Simulation summary

When ordered Sn0.125Si0.875 [#6] ((001) in-plane biaxial strain of -0.5%) is calculated with PBE, the mean atomic volume is 22 Å^3/atom.

When PdInAl [F-43m] is calculated with SevenNet-0 (machine-learned potential), the mean atomic volume is 20 Å^3/atom.

When ordered GaTe0.5Se0.5 [#187] is calculated with PET-OMat-S+D3(BJ) (machine-learned potential), the mean atomic volume is 27 Å^3/atom.

When FeTeSe [Pmn21] is calculated with WC, the mean atomic volume is 18 Å^3/atom.

When Sn3TiSe8 [#10] ((100) in-plane biaxial strain of +1.5%) is calculated with vdW-DF2 (remark: doubtful: it relaxed to a cell whose proportions differ from the given one's by over 8%), the mean atomic volume is 29 Å^3/atom.

We ran WC on TiZrBa2O6 [#25] ((001) in-plane biaxial strain of +2%) and found that its mean atomic volume is 14 Å^3/atom.

When Co6MgP4 [#187] (-1% uniaxial deformation along [0001]) is calculated with PBEsol, the mean atomic volume is 11 Å^3/atom. In the lab, unstrained Co6MgP4 (P-6m2) shows a volume of 11.62 Å³/atom (diffraction).

We ran PBEsol on ordered Ga0.5Al0.5P [#8] (Cm-ordered, unlike-pair fraction 56%) and found that its mean atomic volume is 20 Å^3/atom.

We ran PBEsol on ZnInAs [#216] and found that its mean atomic volume is 23 Å^3/atom.

We ran PET-OMAD-S (machine-learned potential) on SnSi5Ge6 [#115] and found that its mean atomic volume is 22 Å^3/atom.

We ran PET-OMAD-S (machine-learned potential) on WZrSi [#46] and found that its mean atomic volume is 16 Å^3/atom.

When Zn2Ag3In3 [P-6m2] is calculated with BLYP (remark: doubtful: it relaxed to a cell whose proportions differ from the given one's by over 8%), the mean atomic volume is 23 Å^3/atom.